Compound & Space group & System & Method & Remark & Result & lab value \\
\hline
ordered Sn$_{0.625}$Ge$_{0.125}$Si$_{0.25}$ & I$\bar{4}$2m, tetragonal & - & GGA-PBEsol & - & ρ 5.138 g/cc; average nearest-neighbor distance ⟨d$_{NN}$⟩ 2.646 angstrom; cell length a 6.156 angstrom; unit cell dimension c 12.32 angstrom; mean Ge–neighbor distance (4 nearest neighbors) 2.635 angstrom; mean Sn–neighbor distance (4 nearest neighbors) 2.693 angstrom & - \\
rhombohedral AlScGa2Se6 & R3, rhombohedral & - & GGA-PBEsol & - & conduction-band effective mass 0.13 m0 & - \\
2H-MoS2 & P63/mmc & neutral S vacancy, 24-atom cell, S-rich & DFT-LDA & doubtful: it includes the strain energy of another functional's geometry & defect formation enthalpy ΔH$_{f}$ 3.49 eV & - \\
CdHgTe2 & R3m & (11-20) surface, 4.7 Å film & r²SCAN & - & average nearest-neighbor distance ⟨d$_{NN}$⟩ 2.763 angstrom; film thickness measured between the outermost atomic centers 2.846 angstrom; shortest interatomic distance d$_{min}$ 2.760 angstrom & - \\
ordered Sn$_{0.5}$Ge$_{0.5}$Se$_{2}$ & P2/m, monoclinic & free-standing 2D crystal, 2 ML & DFT-LDA & - & ionization potential 5.78 eV & - \\
PtTe$_{2}$ & C2/m, monoclinic & - & PBE+D3(BJ) & - & atomic volume 24.1 A^3/atom & PtTe2 (P-3m1): volume 24.43 Å³/atom (diffraction) \\
Zn4S3Se & Pmm2 & - & r²SCAN & - & cell length a 3.855 angstrom; lattice parameter b 7.713 angstrom; unit cell dimension c 5.462 angstrom; ρ 4.465 g/cc; average nearest-neighbor distance ⟨d$_{NN}$⟩ 2.347 angstrom; mean Zn–neighbor distance (4 nearest neighbors) 2.363 angstrom & - \\
TiIrO$_{4}$ & Cmmm, orthorhombic & (100)-oriented surface, thickness t = 6.4 Å & GGA-PBEsol & - & average nearest-neighbor distance ⟨d$_{NN}$⟩ 1.891 angstrom; film thickness measured between the outermost atomic centers 5.690 angstrom; shortest interatomic distance d$_{min}$ 1.843 angstrom & - \\
Au4O3S3 & C2 & (100) surface, 12.9 Å film & GGA-PBEsol & - & electron affinity χ 5.58 eV & - \\
ordered W$_{0.5}$Mo$_{0.5}$Si$_{2}$ & Pmmn, orthorhombic & (010)-oriented surface, thickness t = 3.9 Å & GGA-PBE & - & DOS near E$_{F}$ (about ±0.2 eV) 1.164 states/eV per atom & - \\
IrCoCdSi & P4mm, tetragonal & (110)-oriented surface, thickness t = 6.0 Å & DFT-LDA & - & DOS near E$_{F}$ (about ±0.2 eV) 0.952 states/eV per atom; spin polarization near E$_{F}$ -19.69 %; largest local magnetic moment (spin contribution) 0.269 μB & - \\
tetragonal CoFeCaAs2 & I-4m2, tetragonal & - & GGA-PBE & - & cell length a 3.890 angstrom; unit cell dimension c 11.17 angstrom; ρ 5.988 g/cc; average nearest-neighbor distance ⟨d$_{NN}$⟩ 2.484 angstrom; shortest interatomic distance d$_{min}$ 2.319 angstrom & - \\
ordered W$_{0.5}$Mo$_{0.5}$S$_{2}$ & P$\bar{6}$m2, hexagonal & - & GFN1-xTB (tight binding) & doubtful: it relaxed to a cell whose proportions differ from the given one's by over 8% & incompressibility 59 GPa & - \\
Y$_{2}$ScAlO$_{6}$ & P$\bar{6}$m2, hexagonal & (11$\bar{2}$0)-oriented surface, thickness t = 3.5 Å & LAK & doubtful: it includes the strain energy of another functional's geometry & γ$_{surf}$ 1.15 J/m2 & - \\
wurtzite AlN & P6$_{3}$mc, hexagonal & neutral point defect V$_{\mathrm{Al}}$, 36-atom supercell, Al-rich conditions & MACE-MPA-0 (machine-learned potential) & - & defect formation enthalpy ΔH$_{f}$ 8.36 eV & - \\
ordered Cd$_{0.5}$Hg$_{0.5}$S$_{0.5}$Se$_{0.5}$ & R3m, rhombohedral & neutral point defect V$_{\mathrm{Hg}}$, 28-atom supercell, referenced to the pure elements & PET-OMat-S (machine-learned potential) & - & defect formation enthalpy ΔH$_{f}$ 2.06 eV & - \\